Compound; Symmetry; System; experiment; Theory; Remark; Electron affinity χ [eV]
S1 Sb6 Se4 Te4; -; sheet; -; PBEsol; doubtful; 4.62
ordered Na0.5Li0.5NbBr6; #7; sheet, 2-layer stack; -; r2SCAN+rVV10; doubtful; 5.27
O5 Ta2 (110) surface; #65; 11.1 Å slab; O5 Ta2 (phase not stated): electron affinity 3.3 eV; PBE; -; 3.94
Hg1 O4 S1; #31; sheet, 2-layer stack; -; HSE06@PBE; -; 4.74
S1 Sb2 Se1 Te1; #160; sheet, layer number N = 1; -; PBE+D3(BJ); doubtful; 4.89
Ca2Si; Fm-3m; (111) surface, 16.6 Å film; -; r²SCAN; -; 2.04
ordered Mo0.75W0.25SSe; #160; sheet, 2-layer stack; -; HSE06; doubtful; 3.50
ordered AlP0.5As0.5 (11-20) surface; #160; 3.9 Å slab; -; HSE06; -; 3.50
InAlAsSb; R3m; (11-20) surface, 4.3 Å film; -; PBEsol; -; 3.74
Ga2Al2P3As; Cm; (010) surface, 3.9 Å film; -; PBE; -; 3.76
rocksalt AlN (110) surface; -; 17.2 Å slab; AlN (phase not stated): electron affinity 1.9 eV (clean surface, approximate); PBEsol; -; 3.34
diamond cubic Si; Fd-3m; (111) surface, 12.6 Å film, hydrogen-capped; -; LAK; -; 3.48
ordered Ge0.75Si0.25 (10-10) surface; #186; d_slab = 3.5 Å, hydrogen termination; -; PBE; -; 3.29
α-SnO; #129; sheet, 3-layer stack; SnO (P4/nmm): electron affinity 3.8 eV (printed film about 4 nm thick, UPS); vdW-DF-cx; -; 3.66
ordered ZnS0.5Se0.5 (11-20) surface; #156; 3.9 Å slab; -; PBE+D3(BJ); -; 2.89
Pb1 Se1; #63; sheet, layer number N = 1; Pb1 Se1 (Fm-3m): electron affinity 4.2 eV; LDA; -; 3.60
ordered Zr0.5Ti0.5O2 (100) surface; #119; 7.7 Å slab; -; r²SCAN; -; 3.52
rosiaite-type SrSb2O6 (10-11) surface; -; 3.5 Å slab; -; PBEsol; -; 4.54
MgO; -; (110) film, about 14 Å thick; -; PBE; -; 2.58
In1 Se1; #160; sheet, layer number N = 1; In1 Se1 (layered, R3m): electron affinity 4.45 eV (few layers); rSCAN; -; 4.28
Mg1 O6 V2 (010) surface; #12; 5.2 Å slab; -; PBE; -; 5.09
ordered Cd0.75Hg0.25Cl1.25Br0.75; #8; sheet, layer number N = 1; -; LDA; -; 5.04
CsRbSnF6; P3m1; (11-20) surface, 6.2 Å film; -; revPBE; -; 2.21
HfO2; Pca21; (100) surface, 10.4 Å film; HfO2 (phase not stated): electron affinity 2.7 eV; HSE06@PBE; -; 2.41
As3 Ga5 In1 P3 (10-10) surface; #157; 6.0 Å slab; -; r²SCAN; -; 4.50
LaH3; Fm-3m; (110) surface, 7.9 Å film; -; PBE; -; 1.88
Pb5S3Te2; R-3m; (11-20) surface, 8.6 Å film; -; PBEsol; -; 3.63
3R-MoSe2; -; sheet, 4-layer stack; -; PBE+D2; doubtful; 3.96
Al3GaTe2SeS; -; sheet; -; PBE+D3; -; 3.76
thortveitite-type In2Ge2O7 (110) surface; #12; 16.0 Å slab; -; PBEsol+D3; -; 5.89
rocksalt SrS (001) surface; #225; 9.0 Å slab; -; PBEsol; -; 2.15
Pb1 Se2 Sn1; -; sheet; -; PBE; doubtful; 3.08